Calculated properties

When HfSi2O6 (#15) is calculated with DFT (r2SCAN), the ρ is 4.82 g cm⁻³, the energy relative to competing phases is 50 meV atom⁻¹ and the crystal binding energy relative to isolated atoms is 6.90 eV per atom. We ran r2SCAN+rVV10 on LiBaTeI (P-3m1) and found that its splitting between the lowest and next conduction bands at the conduction band minimum is 0.18 eV, its minimum splitting between the top two valence bands near the VBM is 0.00 eV, its hole effective mass in the lightest direction is 1.40 m₀, its effective hole mass mh* along the direction of largest mass is 16.36 m₀, its depth of the highest opposite-spin valence state below the valence band maximum is 0.00 eV and its splitting between the top two valence bands at the VBM is 0.00 eV. We ran DFT (r2SCAN) on Zr16C8Te7I (P-6m2) and found that its ρ is 7.30 g cm⁻³, its energy relative to competing phases is 23 meV atom⁻¹, its crystal binding energy relative to isolated atoms is 6.30 eV per atom and its DOS at EF is 0.27 per eV per atom. When Cd2P5 (#216) is calculated with DFT (r2SCAN), the magnetic moment is 0.00 μ_B/atom. In experiments on ZrN (Fm-3m), the formation enthalpy is -365.3 kJ/mol (298 K, NIST-JANAF thermochemical tables). We ran DFT (r2SCAN) on ZrN (R-3m) and found that its E_f is -1.92 eV per atom. When Cd27Be6Ga2S35 (#1) is calculated with r2SCANh, the theoretical energy gap is 1.34 eV. We ran hybrid DFT (HSE06) on KSr4P2I3 (P-3m1) and found that its theoretical energy gap is 2.52 eV. When Rb16B8O21 (#1) is calculated with hybrid DFT (HSE06), the theoretical direct gap Eg^dir is 4.79 eV, the theoretical band gap with SOC is 4.79 eV, the ρ is 3.72 g cm⁻³ and the energy relative to competing phases is 25 meV atom⁻¹. We ran hybrid DFT (HSE06) on Be2Si2SbAs3 (#5) and found that its theoretical energy gap is 1.40 eV. When TaWSi (Fmmm) is calculated with DFT (r2SCAN), the ρ is 14.34 g cm⁻³, the energy relative to competing phases is 90 meV atom⁻¹, the crystal binding energy relative to isolated atoms is 7.22 eV per atom and the DOS at EF is 0.71 per eV per atom. We ran r2SCAN+rVV10 on TlPb2Cl5 (#14) and found that its ρ is 6.09 g cm⁻³, its energy relative to competing phases is -12 meV atom⁻¹ and its crystal binding energy relative to isolated atoms is 3.31 eV per atom. When Th3AsSe2 (#71) is calculated with DFT (r2SCAN), the ρ is 9.68 g cm⁻³, the energy relative to competing phases is 0 meV atom⁻¹, the crystal binding energy relative to isolated atoms is 5.98 eV per atom and the DOS at EF is 0.67 per eV per atom.